Within SOGGA11, ordered Cs$_{0.5}$Rb$_{0.5}$NaS (space group P4mm) is found to have an atomic volume of 35.6 Å³/atom.
Within LDA, Ir$_2$Cu$_2$Pd (space group C2/m) is found to have an atomic volume of 12.9 Å³/atom.
Within AM05, Pt$_3$Al (space group R$\bar{3}$m) is found to have an atomic volume of 14.4 Å³/atom.
Within PBEsol, chalcopyrite ZnSiAs2 (space group I-42d) is found to have an atomic volume of 21.4 Å³/atom.
Experimentally, BaCu2Se2 (Pnma) has a volume of 21.75 Å³/atom (diffraction). BaCu2Se2 (space group P-3m1) was studied in r²SCAN, where its atomic volume equals 22.7 Å³/atom.
Li$_3$CuAg$_2$At$_6$ (space group P31m) was studied in r²SCAN, where its atomic volume equals 36.0 Å³/atom.
Within r²SCAN, AlBP2 (space group P3m1) is found to have an atomic volume of 16.0 Å³/atom.
Ti2NbMoN4 (space group P-6m2) was studied in r²SCAN, where its atomic volume equals 10.1 Å³/atom.
Within r2SCAN+D3(BJ), ZrTi$_2$S$_3$Se$_3$ (space group P3m1) is found to have an atomic volume of 21.7 Å³/atom.
Within HSE12, TaRu$_2$In (space group P4/mmm) is found to have an atomic volume of 15.9 Å³/atom.
Within PBEsol, Fe$_2$RuCd$_3$ (space group P4/mmm) is found to have an atomic volume of 15.5 Å³/atom.
Within PBEsol, ScInN2 (space group P3m1) is found to have an atomic volume of 14.7 Å³/atom.
VGa (space group Cmcm) (+0.75% biaxial strain in the (001) plane) was studied in LDA, where its atomic volume equals 13.5 Å³/atom.
In the lab, unstrained Y2GeO5 (C2/c) shows a volume of 14.09 Å³/atom (300 K, diffraction). Within r²SCAN, yttrium oxyorthogermanate (Y$_2$GeO$_5$) (space group Cmc2$_1$) (+2% biaxial strain in the (001) plane) is found to have an atomic volume of 13.8 Å³/atom.
Y$_6$Al$_2$O (space group Fm$\bar{3}$m) was studied in MS-B86bl, where its atomic volume equals 24.7 Å³/atom.
Within AM05, ordered Al$_{0.5}$Ga$_{0.5}$Pd (space group Cmcm) is found to have an atomic volume of 14.2 Å³/atom.
Ga4Al2As5P (space group Cm) was studied in optPBE-vdW, where its atomic volume equals 23.4 Å³/atom.
Within r²SCAN, LaZrC (space group Pmmn) is found to have an atomic volume of 22.6 Å³/atom.
Within PBEsol, ordered K$_2$PdTe$_{0.5}$Se$_{1.5}$ (space group Cm) is found to have an atomic volume of 27.8 Å³/atom.
Within SevenNet-0 (machine-learned potential), Ba$_4$CuAg$_7$ (space group Fmm2) is found to have an atomic volume of 30.5 Å³/atom.
Within PET-OMat-S (machine-learned potential), BaZrAs$_2$ (space group P6$_3$/mmc) is found to have an atomic volume of 27.2 Å³/atom.
Within PBEsol, CoAl$_4$ (space group R$\bar{3}$m) is found to have an atomic volume of 14.5 Å³/atom.
Within optB88-vdW, Nb$_4$InC$_2$P (space group P$\bar{6}$m2) is found to have an atomic volume of 14.9 Å³/atom.
In$_2$WO$_6$ (space group P$\bar{3}$1m) was studied in r²SCAN, where its atomic volume equals 11.8 Å³/atom.